Computed values

With PBEsol+SOC, we obtain for FeCN2 in No. 63 a net magnetization of 0.00 μ_B/atom.
With r2SCAN+D3(BJ), we obtain for C14H14Cl2N2OHg in P-1 a mean atomic volume of 10.8 Å³ per atom. Experiment gives it a volume of 11.55 Å³/atom (293 K, diffraction).
With revM06, we obtain for ordered Zr0.75Ti0.25O2 in No. 121 (-0.8% biaxial strain in the (001) plane) a calculated energy gap of 7.46 eV.
Calculations on NbMo3S7Se in No. 156 with GFN1-xTB (tight binding) (remark: doubtful: it relaxed to a cell whose proportions differ from the given one's by over 8%) yield a DOS within ~0.4 eV of EF of 0.260 states/eV per atom.
With PBEsol, we obtain for Ca3Al3Si2TaO14 in P321 a formation enthalpy of -3.13 eV atom⁻¹.
Calculations on V4AgAuS8 in No. 8 (at 3 GPa) with r2SCAN yield a longest Ag–X distance (X = first-shell neighbor) of 2.303 Å and a ΔV/V0 of -4.027 %.
Calculations on ordered Mg0.25Zn0.75Co in No. 123 with r2SCAN yield a mean atomic volume of 12.6 Å³ per atom.
Calculations on IrSi4O10 in No. 130 with rVV10+U+SOC yield a conduction-band effective mass of 4.18 mₑ.
Calculations on Ta2Mo5 in R-3m with PET-OMat-S (machine-learned potential) yield a lowest zone-center optical phonon frequency (negative if imaginary) of 139.2 1/cm.
With r2SCAN, we obtain for Ca6MoWO12 in No. 148 a mean atomic volume of 14.0 Å³ per atom.
With PBEsol, we obtain for Ca2SnMg2Se5 in No. 107 a mean atomic volume of 23.8 Å³ per atom.
With HSE06, we obtain for CaInSn in P63/mmc (at 0.5 GPa) a mean atomic volume of 26.7 Å³ per atom.
With r2SCAN-L, we obtain for Sr3Ga3Ge2TaO14 in No. 150 a calculated energy gap of 3.84 eV.
Calculations on CaLaAuSSe2 in No. 63 with HSE06 yield a calculated min. direct gap of 1.931 eV.
Calculations on rock salt ZrN with r2SCAN yield a density ρ of 7.246 g cm⁻³, a mean nearest-neighbour (NN) spacing of 2.293 Å, a unit cell dimension a of 4.586 Å and a ⟨d⟩ from the Zr site to its 6 NNs of 2.293 Å. Measurements on it find a density of 7.32 g/cm³ (fcc) and a = 4.56 Å (NaCl type).
With PBEsol, we obtain for BaV2O5 in No. 12 (remark: doubtful) a formation enthalpy of -2.69 eV atom⁻¹.
With r2SCAN+rVV10, we obtain for NbSnPtS6 in No. 156 (at 4 GPa) a ΔV/V0 of -8.043 %.
With GAM, we obtain for LaBiCu2O4 in No. 164 a stiffness matrix element C13 of 66.79 GPa, a stiffness matrix element C33 of 175.9 GPa, a stiffness matrix element C44 of 12.42 GPa, a ν_VRH of 0.371, a polycrystalline longitudinal sound velocity of 4.529 km s⁻¹ and an aggregate shear-wave velocity VS of 2.050 km s⁻¹.
With r2SCAN+D3(BJ), we obtain for W2MoS4Te2 in P3m1 (remark: doubtful: it includes the strain energy of another functional's geometry) a formation enthalpy of -0.70 eV atom⁻¹.
Calculations on In3Al2Sb2As3 in No. 44 with N12 yield a formation enthalpy of -0.11 eV atom⁻¹.
Calculations on InSbF6 in C2/m (+3% uniaxial strain along [100], other dimensions held) with r2SCAN (remark: doubtful) yield a hole effective mass mh* harmonically averaged over directions of 1.227 mₑ.
With SevenNet-0 (machine-learned potential), we obtain for Fe5Ni4Si3 in No. 12 (remark: doubtful: it relaxed to a cell whose proportions differ from the given one's by over 8%) a compression modulus of 194 GPa.
Calculations on Hf2ZrTiO8 in I-42m with HSE06 yield a calculated min. direct gap of 5.187 eV.
With HSE06, we obtain for MgCdSe2 in R3m a calculated energy gap of 2.21 eV.